First-principles data

[PBEsol] Mg3BiPAs2 (space group #187) (remark: without LO-TO splitting): highest-frequency Γ mode without LO–TO splitting = 408 1/cm
[MACE-MPA-0 (machine-learned potential)] Co3Fe (space group Pm-3m) (remark: without LO-TO splitting): highest-frequency Γ mode without LO–TO splitting = 216 1/cm
[MACE-MPA-0 (machine-learned potential)] Y2Tl5In (space group #139) (remark: without LO-TO splitting): highest-frequency Γ mode without LO–TO splitting = 120 1/cm
[PET-OMAD-S (machine-learned potential)] TiRuCN (space group #160) (remark: without LO-TO splitting): highest-frequency Γ mode without LO–TO splitting = 691 1/cm
[GFN1-xTB (tight binding)] ordered Sn0.25Ge0.125Si0.625 (space group #35) (remark: without LO-TO splitting): highest-frequency Γ mode without LO–TO splitting = 467 1/cm
[MACE-MPA-0 (machine-learned potential)] MgCdAl4O8 (space group #216) (remark: without LO-TO splitting): highest-frequency Γ mode without LO–TO splitting = 791 1/cm
[PBE] ScInN2 (space group R-3m), +0.75% uniaxial strain along [0001] (remark: without LO-TO splitting): highest-frequency Γ mode without LO–TO splitting = 562 1/cm
[MACE-MPA-0 (machine-learned potential)] Pb2AlNbO6 (space group #25) (remark: without LO-TO splitting): highest-frequency Γ mode without LO–TO splitting = 651 1/cm
[MACE-MPA-0+D3(BJ) (machine-learned potential)] Zn2GaAl3O8 (space group #8) (remark: without LO-TO splitting): highest-frequency Γ mode without LO–TO splitting = 744 1/cm
[SevenNet-0 (machine-learned potential)] InGaAlAs3 (space group #156) (remark: without LO-TO splitting): highest-frequency Γ mode without LO–TO splitting = 288 1/cm
[PBE] antifluorite Mg2Sn (space group Fm-3m), at 1 GPa (remark: without LO-TO splitting): highest-frequency Γ mode without LO–TO splitting = 215 1/cm; vs experiment: Mg2Sn (antifluorite, Fm-3m) at ambient pressure: highest zone-centre phonon = 221 cm⁻¹ (ceramic, 300 K, Raman spectroscopy)
[PBEsol] delafossite CuInO2, under biaxial strain of -0.8% in the (11-20) plane (remark: without LO-TO splitting): highest-frequency Γ mode without LO–TO splitting = 669 1/cm; vs experiment: unstrained CuInO2 (3-layer polytype, R-3m): highest zone-centre phonon = 678 cm⁻¹ (powder, Raman)
[PBE+D3(BJ)] InGaS2 (space group R3m), on the lattice of InGaSe2 (remark: without LO-TO splitting): highest-frequency Γ mode without LO–TO splitting = 289 1/cm
[PET-OMat-S (machine-learned potential)] rock salt LaSb, under biaxial strain of +0.5% in the (001) plane (remark: without LO-TO splitting): highest-frequency Γ mode without LO–TO splitting = 110 1/cm
[LDA] TlAlPAs (space group #160) (remark: without LO-TO splitting): highest-frequency Γ mode without LO–TO splitting = 376 1/cm
[SevenNet-0 (machine-learned potential)] Pt8Al2Te (space group #123) (remark: without LO-TO splitting): highest-frequency Γ mode without LO–TO splitting = 210 1/cm
[PET-OMAD-S (machine-learned potential)] rhombohedral Sb (space group #166), -1% uniaxial strain parallel to [11-20] (remark: without LO-TO splitting): highest-frequency Γ mode without LO–TO splitting = 136 1/cm; vs experiment: unstrained Sb (rhombohedral beta-antimony, R-3m): highest zone-centre phonon = 150.1 cm⁻¹ (Raman microscopy)
[MACE-MPA-0 (machine-learned potential)] Mg2GaAl3O8 (space group #8) (remark: without LO-TO splitting): highest-frequency Γ mode without LO–TO splitting = 780 1/cm
[GFN1-xTB (tight binding)] ordered W0.5Mo0.5Se2 (space group #187), under biaxial strain of -2% in the (0001) plane (remark: doubtful: it relaxed to a cell whose proportions differ from the given one's by over 8%; without LO-TO splitting): highest-frequency Γ mode without LO–TO splitting = 313 1/cm
[PBE] W3Ta (space group #10) (remark: without LO-TO splitting): highest-frequency Γ mode without LO–TO splitting = 204 1/cm
[LDA] RhCoAl2 (space group #225) (remark: without LO-TO splitting): highest-frequency Γ mode without LO–TO splitting = 365 1/cm
[SevenNet-l3i5 (machine-learned potential)] ZnO (space group P42/mnm), -1% uniaxial strain along [001] (remark: without LO-TO splitting): highest-frequency Γ mode without LO–TO splitting = 547 1/cm; vs experiment: unstrained ZnO (P63mc): highest zone-centre phonon = 551.7 cm⁻¹ (single crystal, 10 K, inelastic neutron scattering)
[r2SCAN] InTe (space group Fm-3m), -3.6% biaxial strain in the (001) plane (remark: without LO-TO splitting): highest-frequency Γ mode without LO–TO splitting = 122 1/cm
[PET-OMat-S (machine-learned potential)] ordered ZnSe0.5Te0.5 (space group #160), under biaxial strain of +1.5% in the (0001) plane (remark: without LO-TO splitting): highest-frequency Γ mode without LO–TO splitting = 195 1/cm